Crystal & Symmetry & System & Theory & Remark & Result & measured \\
\hline
strontium zinc phosphide Sr$_{2}$ZnP$_{2}$ & Ibam, #72 & - & PBE & - & hole effective mass m$_{h}$* harmonically averaged over directions 0.407 m_0 & - \\
La-Mn-Co-Pb compound La$_{2}$MnCoPb$_{2}$ & P$\bar{4}$m2, #115 & - & PBEsol & - & a-axis lattice constant 4.609 Å; c 7.028 Å; density ρ 8.966 g/cm³; average nearest-neighbor distance 2.867 Å & - \\
MnS2 & Pnnm & +0.75% uniaxial strain along [100] & PBEsol & - & a-axis lattice constant 4.660 Å; unit cell dimension b 5.478 Å; c 3.177 Å; density ρ 4.876 g/cm³; average nearest-neighbor distance 2.209 Å; minimum distance from S to its nearest neighbors 2.209 Å & unstrained MnS2 (hauerite, Pa-3): density = 3.46 g/cm³ (from specific gravity) \\
In$_{2}$GeSiO$_{7}$ & Cm, #8 & - & PBE & - & electron effective mass m* 0.30 m_0 & - \\
Zn₂AsBr & R3m & - & MACE-MPA-0 (machine-learned potential) & without LO-TO splitting & maximum zone-center phonon frequency (no LO-TO splitting) 231 1/cm & - \\
vanadium fluoride VF$_{2}$ & P4$_{2}$/mnm, #136 & - & HSE06 & - & calculated bandgap energy 3.1 eV & - \\
nickel germanide NiGe & P2$_{1}$3, #198 & - & r2SCAN & doubtful: it includes the strain energy of another functional's geometry & relative total energy (Pnma phase taken as zero) 179.1 meV atom⁻¹ & - \\
hcp Zr & - & +1% uniaxial strain along [0001] & revPBE & - & electronic density of states near the Fermi level (within about 0.2 eV) 1.038 states/eV per atom; Fermi velocity averaged over the Fermi surface 2.857 10⁵ m/s & - \\
InGaBSb$_{3}$ & Imm2, #44 & - & PET-MAD-S 1.6 (machine-learned potential) & - & E$_{f}$ 0.1 eV/atom & - \\
tantalum vanadium rhenium oxide Ta$_{3}$V$_{4}$ReO$_{20}$ & Pm, #6 & - & PBE+U & - & V/N 17 Å^3/atom & - \\
yttrium gallium nitride YGa$_{3}$N$_{4}$ & P3m1, #156 & - & PBE0@PBE & - & calculated lowest direct bandgap 3.429 eV & - \\
rock-salt TaC & Fm-3m & - & PET-OMAD-S (machine-learned potential) & - & G$_{VRH}$ 156.3 GPa; Hill Young's modulus E$_{H}$ 400.9 GPa; single-crystal elastic constant C11 663.3 GPa; single-crystal elastic constant C12 129.3 GPa; single-crystal elastic constant C44 107.5 GPa; ν$_{VRH}$ 0.282 & shear modulus = 216 GPa (room-temperature experiment of Brown et al. 1966), Young's modulus = 560 GPa, C11 = 595 GPa (B1, single crystal, ultrasonics), C12 = 150 GPa (B1, single crystal, neutron data), C44 = 153 GPa (B1, single crystal, ultrasonics), Poisson's ratio = 0.24 (face centered cubic) \\